Computed values

According to DFT-r2SCAN, tin monocarbide (SnC) in P6₃mc, no. 186 (+3% biaxial strain in (0001), no Poisson relaxation) has a mean nearest-neighbour distance of 2.211 Å, a distance from tin to the closest atom in its first coordination shell of 2.208 Å and a longest Sn bond length in the first coordination shell of 2.238 Å.
According to DFT-PBEsol, Fe₂CoPt₂ in I4mm, no. 107 has a mean atomic volume of 12.7 Å^3/atom.
According to r²SCAN+D3(BJ), SrIn₄ in I4/mmm, no. 139 (remark: doubtful) has a DOS within ~0.2 eV of EF of 0.211 states/eV per atom.
At the DFT-r2SCAN level, KScPb2O6 in Amm2 (at 8 GPa) shows a longest Pb bond length in the first coordination shell of 2.179 Å and a relative volume change of -6.840 %.
At the DFT (LDA) level, SnPI in Cm shows a reciprocal of the direction-averaged inverse hole effective mass of 0.611 m₀.
According to PET-OMat-S+D3(BJ) (machine-learned potential), WMo3S8 in Imm2 has a Voigt–Reuss–Hill shear modulus of 36.78 GPa, a Hill Young's modulus EH of 91.46 GPa and a ν_VRH of 0.243.
According to GFN1-xTB (tight binding), SnSi3C2Ge2 in Pmm2 (+1% biaxial strain in the (001) plane) (remark: doubtful: it relaxed to a cell whose proportions differ from the given one's by over 8%) has a DOS within ~0.2 eV of EF of 0.204 states/eV per atom, a strain energy per atom of 1.678 meV per atom and a mean in-plane normal stress in the tension-positive convention of 1.624 GPa.
According to PBE+D3(BJ), HgCdTe₂ in P4̄m2, no. 115 (at the lattice parameters of HgZnTe₂) (remark: doubtful: the gap is so narrow that the bands may be crossed or inverted) has a calculated minimum vertical band gap of 0.075 eV.
According to DFT-PBE, BaSrHfTiO6 in P4/nmm (-2.25% biaxial strain in the (001) plane, other dimensions held) (remark: doubtful) has an average electron effective mass of 0.66 m₀.
At the MACE-MPA-0 (machine-learned potential) level, Zn₂SiGeP₄ in Pc, no. 7 shows a lowest ω_opt(Γ) (< 0 if imaginary) of 77.95 cm-1.
According to PBE+D3, LiC in Immm, no. 71 (+2.4% biaxial strain in (001), no Poisson relaxation) has a strain energy per atom of 5.092 meV per atom and a mean in-plane normal stress in the tension-positive convention of 2.959 GPa.
At the DFT-PBE level, Na₂Ti₂Sb₂O in I4/mmm, no. 139 (+3.6% biaxial strain in (110), no Poisson relaxation) shows a net magnetization of 0.08 μB/atom.
At the PET-OMAD-S (machine-learned potential) level, cadmium(II) selenide (CdSe) in P6₃/mmc, no. 194 shows a mean atomic volume of 22.7 Å^3/atom. As measured, CdSe (P63mc) has a volume of 28.05 Å³/atom (diffraction).
According to DFT-PBE, Sc2InBN4 in P2/m has a mean atomic volume of 13.3 Å^3/atom.
According to DFT-PBE, WMo7 in P2/m has a DOS within ~0.2 eV of EF of 0.637 states/eV per atom.
At the SevenNet-0 (machine-learned potential) level, Sr₂ZrSnO₆ in I4/m, no. 87 shows a lowest ω_opt(Γ) (< 0 if imaginary) of -84.38 cm-1.
According to DFT-PBEsol, a sheet of NbSSe (-3% biaxial strain in its plane) has a DOS within ~0.2 eV of EF of 0.874 states/eV per atom, a strain energy per atom of 28.16 meV per atom and a mean in-plane 2D stress (positive = tensile) of -4.634 N/m.
According to DFT-HSE06, KCu₃O₂ in R3̄m, no. 166 has a calculated E_gap of 3.04 eV.
At the HSE06@PBE level, beta-Ga2O3 in C2/m (+3% uniaxial strain along [010], other dimensions held) shows a calculated minimum vertical band gap of 3.359 eV. Experimentally, unstrained Ga2O3 (β, C2/m) has a smallest direct gap of 4.9 eV (ARPES).
At the PET-OMAD-S+D3(BJ) (machine-learned potential) level, barium disulfide (BaS₂) in C2/c, no. 15 ((001) biaxial strain, ε = +3%) shows a strain energy per atom of 6.733 meV per atom and a mean in-plane normal stress in the tension-positive convention of 1.282 GPa.
According to r²SCAN+D3(BJ), InGaAlSb₃ in P3m1, no. 156 has a Debye temperature (elastic) of 240.6 K.
According to PET-OMAD-S+D3(BJ) (machine-learned potential), Al₃Ga₃As₄P₂ in Cm, no. 8 has a mean atomic volume of 21.3 Å^3/atom.
According to DFT-PBEsol, rock salt sodium hydride (ε_[001] = +1.2%, uniaxial) (remark: without LO-TO splitting) has a highest phonon wavenumber at q = 0 (without LO–TO splitting) of 537 cm-1. When unstrained NaH (Fm-3m) is measured, the highest zone-centre phonon is 500.3 cm⁻¹ (powder, zone-centre TO phonon).
According to CHGNet 0.3.0 (machine-learned potential), barium ferroniobate (Ba₂FeNbO₆) in Amm2, no. 38 ((001) biaxial strain, ε = -0.5%) has a mean atomic volume of 14.0 Å^3/atom.
According to vdW-DF-cx, CdMnS₂ in Cm, no. 8 has an average electron effective mass of 1.81 m₀.
According to PW91, B1 zirconium(III) nitride has a DOS within ~0.2 eV of EF of 0.340 states/eV per atom, an average electron speed at the Fermi level of 10.03 10⁵ m/s, a Voigt–Reuss–Hill shear modulus of 150.6 GPa, a Hill Young's modulus EH of 376.5 GPa, an elastic constant C11 of 533.7 GPa and an elastic constant C12 of 109.8 GPa. In the lab, it shows a shear modulus of 159 GPa (NaCl type), a Young's modulus of 510 GPa (fcc), a C11 of 471 GPa (295 K, neutron scattering) and a C12 of 88 GPa (295 K, neutron scattering).
According to MACE-MPA-0+D3(BJ) (machine-learned potential), HfSSe in Pm, no. 6 ((001) biaxial strain, ε = -0.5%) has a mean atomic volume of 22.5 Å^3/atom.
At the r²SCAN+SOC level, PtLiSb₃ in I4mm, no. 107 shows a DOS within ~0.2 eV of EF of 0.466 states/eV per atom.
According to SevenNet-l3i5 (machine-learned potential), Pb2BiTaO6 in Fm-3m has a mean atomic volume of 15.9 Å^3/atom.
At the PET-OMat-S (machine-learned potential) level, a sheet of TiSn₃S₇Se shows an average in-plane Young's modulus of the sheet of 57.41 N/m.
At the DFT-HSE06 level, Pb₂TiSnO₆ in P4/mmm, no. 123 shows a calculated minimum vertical band gap of 3.333 eV.
According to DFT-PBE, wurtzite mercury(II) sulfide in P6₃mc, no. 186 (-3.6% uniaxial deformation along [112̄0], cell otherwise fixed) has a lowest ω_opt(Γ) (< 0 if imaginary) of 21.63 cm-1.